First-principles data

Formula & Symmetry & Case & Theory & Remark & Result & measured \\
\hline
orthorhombic GaAlS2Se & Cmc21, no. 36 & biaxially strained by -0.8% in the (010) plane & HSE06+D3 & doubtful & mean electron mass 0.50 m_e & - \\
rhombohedral MgGeN2 & R-3m, no. 166 & +1% uniaxial strain parallel to [1-100] & DFT-HSE06 & - & lattice constant c 14.85 Å; density 5.526 g/cm³; mean distance to the nearest neighbour 2.064 Å; shortest distance from Ge to its first shell of neighbours 2.022 Å; longest distance from Ge to its first shell of neighbours 2.048 Å; mean transverse strain -0.184 % & unstrained MgGeN2 (Pna21): density 4.41 g/cm³ (X-ray density, X-ray powder diffraction) \\
Ti2CuAl & Pmmm & - & DFT-r2SCAN & - & volume 15.0 Å³/atom & - \\
MgBe3S3Se & Pmm2 & - & DFT (LDA) & - & energy of formation -1.14 eV/atom & - \\
Sr3ZnS4 & P4/mmm & - & DFT-r2SCAN & - & energy of formation -1.87 eV/atom & - \\
monoclinic In3GaP2Sb2 & Pm, no. 6 & - & r2SCAN+rVV10 & - & mean distance from the P site to its 4 nearest neighbours 2.539 Å & - \\
trigonal Zn8S5Se2Te & P3m1, no. 156 & biaxially strained by -0.75% in the (0001) plane & DFT-r2SCAN & - & calculated band gap 0.63 eV & - \\
rhombohedral Ga7P3As4 & R3m, no. 160 & - & DFT-PBEsol & - & energy of formation -0.35 eV/atom & - \\
CrCo4Ga3 & P4/mmm & - & DFT-PBEsol & - & calculated band gap 0.00 eV & - \\
monoclinic SeTe & C2/m, no. 12 & biaxially strained by +2% in the (001) plane & DFT (LDA) & - & density of states within about 0.2 eV of the Fermi level 0.341 states/eV per atom; mean Fermi velocity 7.409 10⁵ m/s & - \\
trigonal SiC & P3m1, no. 156 & (11-20) in-plane biaxial strain of +2%, no out-of-plane cell relaxation & r2SCAN50 & - & calculated band gap 5.04 eV & unstrained SiC (4H, P63mc): band gap 3.26 eV (300 K) \\
monoclinic BiAu5O5 & C2/m, no. 12 & - & DFT (LDA) & - & density of states within about 0.4 eV of the Fermi level 0.419 states/eV per atom & - \\
triclinic C19Cr2Fe3O19Sb2 & P-1, no. 2 & -1% uniaxial strain parallel to [010] & TASK & - & calculated band gap 1.93 eV & - \\
tetragonal V2CsS2O & P4/mmm, no. 123 & - & DFT-HSE06 & - & density of states within about 0.4 eV of the Fermi level 0.150 states/eV per atom; largest spin moment on one atom 1.851 μB & - \\
cubic InPtTi6 & Pm-3, no. 200 & - & MACE-MPA-0 (machine-learned potential) & without LO-TO splitting & top optical phonon 276 cm-1 & - \\
tetragonal SnCo2Fe & P4/mmm, no. 123 & - & LDA (VWN) & - & net moment 1.25 μB/atom & SnCo2Fe (Fm-3m): saturation moment per atom 1.295 μB (film, 5 K, magnetometry) \\